First-principles data

Sr2MoWO8 in #82 by PET-MAD-S 1.6 (machine-learned potential) (remark: without LO-TO splitting) => highest zone-center phonon 912 cm⁻¹
GeTiO4 in #113, fixed GeSiO4 cell by DFT (PBEsol) (remark: without LO-TO splitting) => highest zone-center phonon 977 cm⁻¹
LiMg6GaO8 in #123, +2% uniaxial deformation along [110], cell otherwise fixed by DFT (PBE) (remark: without LO-TO splitting) => highest zone-center phonon 635 cm⁻¹
SnWO5 in I4mm by PET-OMAD-S (machine-learned potential) (remark: without LO-TO splitting) => highest zone-center phonon 1009 cm⁻¹
GaAl2As3 in #44 by PET-MAD-S 1.6 (machine-learned potential) (remark: without LO-TO splitting) => highest zone-center phonon 356 cm⁻¹
TaMoN2 in #187 by PET-OMat-S (machine-learned potential) (remark: without LO-TO splitting) => highest zone-center phonon 603 cm⁻¹
hcp Ta by SevenNet-0 (machine-learned potential) (remark: without LO-TO splitting) => highest zone-center phonon 98 cm⁻¹
B2 AuY in #221 by SCAN (remark: without LO-TO splitting) => highest zone-center phonon 109 cm⁻¹
HgZnS2 in P3m1, -1% biaxial strain in the (10-10) plane by Stillinger-Weber (force field) (remark: without LO-TO splitting) => highest zone-center phonon 457 cm⁻¹
NiRu in P4/mmm, on the lattice of NiFe by DFT (r2SCAN) (remark: without LO-TO splitting) => highest zone-center phonon 295 cm⁻¹
Cd2SeTe in R3m, +1.2% biaxial strain in the (0001) plane by PET-OMat-S+D3(BJ) (machine-learned potential) (remark: without LO-TO splitting) => highest zone-center phonon 172 cm⁻¹
L12 Pd3Sn by DFT (PBE) (remark: without LO-TO splitting) => highest zone-center phonon 186 cm⁻¹
β-CsCl, [110] axis strained uniaxially by -2% by DFT (PBEsol) (remark: without LO-TO splitting) => highest zone-center phonon 102 cm⁻¹; vs measured: CsCl (Pm-3m): highest zone-centre phonon = 101 cm⁻¹ (film, far-infrared transmission)
trigonal Te in P3221, at 1 GPa by DFT-LDA (remark: without LO-TO splitting) => highest zone-center phonon 125 cm⁻¹; vs measured: Te (P3221) at ambient pressure: highest zone-centre phonon = 142 cm⁻¹ (Raman)
tetragonal PbTiO3 in #99, biaxial ε∥ = +1.6%, (001) plane by PET-MAD-S 1.6 (machine-learned potential) (remark: without LO-TO splitting) => highest zone-center phonon 666 cm⁻¹; vs measured: unstrained PbTiO3 (tetragonal perovskite, P4mm): highest zone-centre phonon = 626.8 cm⁻¹ (ceramic, 300 K, unpolarised Raman)
ordered SnSe0.8Te0.2 in #12 by PET-OMat-S (machine-learned potential) (remark: without LO-TO splitting) => highest zone-center phonon 126 cm⁻¹